{"formula": "Pd₅SnSe₂", "sg": "I4/mmm", "case": "2D form, 2-layer slab", "xc": "HSE06+D3(BJ)", "computed band gap [eV]": 0.00}
{"formula": "CsClF", "sg": "I4/mmm", "case": "(110) surface, slab thickness = 9.0 Å", "xc": "SOGGA", "computed band gap [eV]": 3.27}
{"formula": "SrAl2O4", "sg": "C2", "xc": "HSE06", "computed band gap [eV]": 5.86, "lab value": "SrAl2O4 (P21): band gap 6.5 eV"}
{"formula": "Co2TeO3Cl2", "sg": "P21/m", "xc": "PBEsol+DMFT", "computed band gap [eV]": 3.19}
{"formula": "CuCdGaS₃", "sg": "Cm", "case": "(010) surface, slab thickness = 3.8 Å", "xc": "HSE06", "computed band gap [eV]": 2.79}
{"formula": "Rb2ZrCl4Br2", "sg": "I4/m", "case": "(101) surface, 6.0 Å film", "xc": "HSE12", "computed band gap [eV]": 5.08, "lab value": "bulk Rb2ZrCl4Br2 (alloy, Fm-3m): optical gap 3.78 eV (optical band gap)"}
{"formula": "CsAgSnCl₆", "sg": "P312", "case": "(112̄0) surface, slab thickness = 6.8 Å", "xc": "HSE06", "computed band gap [eV]": 2.89}
{"formula": "orthorhombic CaPbO₃", "case": "(001) surface, slab thickness = 5.7 Å", "xc": "HISS", "computed band gap [eV]": 2.80}
{"formula": "Sc₂Pd₂Sn", "sg": "P4/mbm", "case": "(100) surface, slab thickness = 11.2 Å", "xc": "PBEsol", "computed band gap [eV]": 0.00}
{"formula": "SrGaSiH", "sg": "P3m1", "case": "(112̄0) surface, slab thickness = 6.2 Å", "xc": "HSE06", "computed band gap [eV]": 0.00}
{"formula": "CaRh2Ge2", "sg": "I4/mmm", "case": "(100) surface, 6.2 Å film", "xc": "HSE06", "computed band gap [eV]": 0.00}
{"formula": "Ta2NbMo8", "sg": "C2/m", "case": "(001) surface, 6.8 Å film", "xc": "HSE06", "computed band gap [eV]": 0.00}